According to WC, ordered CaZr0.5Hf0.5O3 [P4mm] has an electron effective mass of 0.66 m_0.
According to DFT (PBEsol), a sheet of SnSe2 has an a-axis length of 3.803 Å, a mean nearest-neighbour distance of 2.710 Å and a thickness between the outermost atoms of 3.177 Å.
At the DFT (PBE) level, ordered Sn0.125Si0.875C [R3m] shows a hole eff. mass (directional harmonic avg.) of 0.620 m_0.
At the HSE06@PBE level, GeBi2Sb2Te7 [P-3m1] (remark: doubtful: the step to a band edge, which was taken from another method's bands, may not hold here) shows a calculated VBM–CBM gap of 0.43 eV.
According to HSEsol, Ba2CoMoO6 [Fm-3m] (remark: not the ground state) has a largest on-site spin moment of 2.715 μ_B. Measurements on it find an ordered moment of 2 μB (for Co, 4 K, neutron diffraction).
At the r2SCAN meta-GGA level, Ta2AlScO8 [P2] shows a formation energy per atom of -3.35 eV per atom.
According to EAM (force field), Pt [Fm-3m] has a polycrystalline shear modulus in the Voigt-Reuss-Hill approximation of 62.13 GPa, a Young's modulus (Voigt–Reuss–Hill average) of 173.6 GPa, an elastic modulus C11 of 341.8 GPa, an elastic modulus C12 of 250.0 GPa, an elastic modulus C44 of 76.09 GPa and a ν_VRH of 0.397. As measured, it has a shear modulus of 63.12 GPa (298 K, quasi-isotropic), a Young's modulus of 168 GPa (293 K), a C11 of 347 GPa (fcc), a C12 of 250.7 GPa (single crystal, 300 K), a C44 of 76 GPa (fcc) and a Poisson's ratio of 0.39 (298 K).
According to DFT (PBE), CrTi4C5 [R-3m] (remark: doubtful) has a DOS near EF (about ±0.2 eV) of 0.291 states/eV per atom and a degree of spin polarisation around EF of 10.12 %.